Simulation summary

When Li₂FeO₃ (space group P1̄) is calculated with r²SCAN+U, the formation enthalpy is -1.86 eV/atom.
We ran r2SCAN on Lu2ReC2 (space group Pnma) and found that its atomic volume is 15.4 Å³/atom.
We ran r2SCAN on (H₃O)Cl₃·H₂O (space group Pc) and found that its formation enthalpy is -0.76 eV/atom.
We ran PBE on La₅Fe₃O₁₂ (space group P1) and found that its maximum local moment m_max is 3.65 μB, its spontaneous magnetization is 0.21 T and its energy of the lowest non-ferromagnetic order relative to the ferromagnetic state is -157 meV per magnetic atom.
We ran r2SCAN on BaRh2Zn2B (space group P4/mmm) and found that its shear modulus is 62 GPa and its elastic modulus (E) is 149 GPa.
We ran PBEsol+U+V on cubic perovskite TlMnCl₃ (element: Mn) and found that its mean U_LR is 5.98 eV, its average intersite interaction V with the ligands from linear-response theory is 0.41 eV and its d-orbital contribution to the valence band maximum from PBEsol+U+V is 11 %.
When U3P3S (space group R-3) is calculated with r2SCAN, the ρ is 9.54 g/cm3, the formation energy ΔE_cp relative to the most competing phases is 78 meV per atom, the E_coh per atom is 5.54 eV/atom and the electronic density of states at the Fermi level N(E_F) is 0.49 per eV per atom.
We ran r2SCAN on KY₅Ag₄O₁₀ (space group R3̄m) and found that its atomic volume is 16.4 Å³/atom.
We ran PBE on Mg₂BiI (space group I4̄2d) and found that its formation enthalpy is -0.41 eV/atom.
We ran r2SCAN on Ba₂PtH₆ (space group Cmce) and found that its ρ is 5.47 g/cm3, its formation energy ΔE_cp relative to the most competing phases is 73 meV per atom and its E_coh per atom is 3.24 eV/atom.
We ran r2SCAN on TlFeSe₂ (space group P3m1) and found that its atomic volume is 27.6 Å³/atom. In experiments on TlFeSe2 (C2/m), the volume is 25.75 Å³/atom (diffraction).
When KNiSnO₄ (space group C2/m) is calculated with r2SCAN, the magnetic moment per atom is 0.00 Bohr magnetons per atom.
When CsLi₅S₃ (space group P4/mmm) is calculated with r2SCAN, the magnetic moment per atom is 0.00 Bohr magnetons per atom.
When Ni(IO₃)₂ (space group P2₁) is calculated with r²SCAN+rVV10, the atomic volume is 13.9 Å³/atom.
When K₂CuInCl₆ (space group Fm3̄m) is calculated with r²SCAN+rVV10, the formation enthalpy is -1.63 eV/atom.
When Zr₂Te₃I (space group Pm) is calculated with r²SCAN+rVV10, the atomic volume is 31.3 Å³/atom.